K2W3O9(TeO3) (P21/c): theory against experiment

### Volume
| source | value | notes |
|---|---|---|
| r²SCAN | 15.12 Å³/atom | calculated |
| measured | 15.08 Å³/atom | diffraction |